DFT results

chalcopyrite magnesium silicon arsenide by LDA -> theoretical direct gap Eg,dir 1.238 eV [lab value: optical gap 1.83 eV (at an unstated temperature)]
La3GeS2 (C2/c) by r²SCAN -> E_f -2.02 eV per atom
CsCaBi (P4/nmm, no. 129), 3 GPa by SG4 -> volume per atom 38.6 A^3/atom
PbMg2Cl6 (P-31m) by r²SCAN -> lowest photon energy hν with α ≥ 10 μm⁻¹ 4.818 eV, reflectance R at λ = 589 nm 10.02 %, real refractive index (589 nm) 1.926, Im(ñ) at 589 nm 0.000, real refractive index (193 nm) 1.722, Im(ñ) at 193 nm 1.315
Pd5S5O3 (Cm, no. 8) by GGA-PBEsol -> volume per atom 16.1 A^3/atom
Ca2Sc3S6 (C2/m) by GGA-PBEsol -> frequency of the lowest Γ-point optical mode (negative values denote imaginary frequencies) 151.2 cm-1
NaAs3O4I2 (Amm2, no. 38), 4 GPa by M06 -> theoretical direct gap Eg,dir 2.737 eV
WTi3S7Te (Pm, no. 6) by LDA -> density of states within about 0.4 eV of the Fermi energy 0.586 states/eV per atom
InAlBSb3 (Cm, no. 8), ordered Cm structure with 57% unlike-atom pairs by r²SCAN (remark: doubtful: so small a gap may close between the k-points) -> theoretical band gap Eg 0.08 eV
NaRuFeP2 (C2, no. 5) by PET-OMat-S (machine-learned potential) -> isotropic aggregate VS 3.511 km/s, Debye temperature ΘD from the average sound velocity 471.7 K
Rh2AuGe (Fm-3m, no. 225) by r²SCAN -> E_f -0.11 eV per atom
Cu5Au5Sn2 (P2, no. 3), 7.5 GPa by GGA-PBEsol -> theoretical band gap Eg 0.00 eV
TaRh2B4 (Immm) by BLYP -> density of states within about 0.2 eV of the Fermi energy 0.253 states/eV per atom
Sr2FeCuP2 (P-6m2, no. 187) by GGA-PBEsol (remark: not the ground state) -> volume per atom 20.0 A^3/atom
Hf2TaS2Se4 (P3m1, no. 156), uniaxial strain ∥ [0001]: +0.8% by rev-vdW-DF2 -> density of states within about 0.2 eV of the Fermi energy 0.322 states/eV per atom, energy difference ΔE with respect to the unstrained lattice 0.128 meV/atom, axial stress under uniaxial loading (tensile positive) 0.321 GPa
ZrV3O8 (Cm, no. 8) by r²SCAN -> average distance from the V site to its first coordination shell 1.949 Å
Ba2ZnAsBi (P21/m, no. 11), biaxially strained by -3% in the (010) plane by PET-MAD-S 1.6 (machine-learned potential) -> energy difference ΔE with respect to the unstrained lattice 11.20 meV/atom, mean in-plane normal stress in the tension-positive convention -1.683 GPa
ReNiSn (P-43m), at 5 GPa by GGA-PBEsol (remark: doubtful) -> reflectance R at λ = 589 nm 55.43 %, real refractive index (589 nm) 3.858, Im(ñ) at 589 nm 3.321, real refractive index (193 nm) 1.351, Im(ñ) at 193 nm 2.534
CClF3 (Cmc21), at 3 GPa by M06 -> theoretical direct gap Eg,dir 9.159 eV
cubic indium nitride, shear strain of +6.75% between the [110] and [001] directions by MACE-MPA-0 (machine-learned potential) -> energy difference ΔE with respect to the unstrained lattice 15.84 meV/atom, shear stress 4.661 GPa
YPS (Pnma, no. 62) by rev-vdW-DF2 -> volume per atom 19.5 A^3/atom
ordered Mg0.5Cd0.5CN2 (R-3m, no. 166), keeping the MgZnC2N4 lattice by DD-r2SCANH -> theoretical direct gap Eg,dir 5.571 eV
Ti2HfMoC4 (C2/m), +0.75% biaxial strain in the (001) plane by CHGNet 0.3.0 (machine-learned potential) -> volume per atom 10.8 A^3/atom
Pt2AgCu3 (P4/mmm, no. 123) by HSE06 -> frequency of the lowest Γ-point optical mode (negative values denote imaginary frequencies) 64.53 cm-1
CS2 (Pbcn) by optB88-vdW -> volume per atom 25.6 A^3/atom
Pd5CuCd4 (P4/mmm, no. 123) by SG4 (remark: doubtful) -> density of states within about 0.2 eV of the Fermi energy 0.283 states/eV per atom
Sc3Ga (P63/mmc, no. 194) by TPSS (remark: doubtful: it includes the strain energy of another functional's geometry) -> E_f -0.34 eV per atom
ordered Si0.2Ge0.8 (R-3m, no. 166) by r²SCAN -> electron effective mass 0.05 m0
CsRbPdH4 (I-4m2, no. 119) by mTASK -> theoretical direct gap Eg,dir 4.844 eV
ordered Ga0.875Al0.125Se0.625S0.375 (P3m1, no. 156) by HSE06+D3 -> theoretical band gap Eg 2.13 eV
antimony pentachloride (P63/mmc, no. 194), 1 GPa by PBEsol+D3(BJ) -> electron effective mass 0.43 m0
MnAlSi (P4/nmm, no. 129) by GGA-PBEsol -> crystallographic density Dx 4.460 g/cc, average nearest-neighbor distance 2.428 Å, unit-cell edge length a 3.788 Å, lattice parameter c 5.709 Å, avg. NN distance at the Si site (9 neighbors) 2.539 Å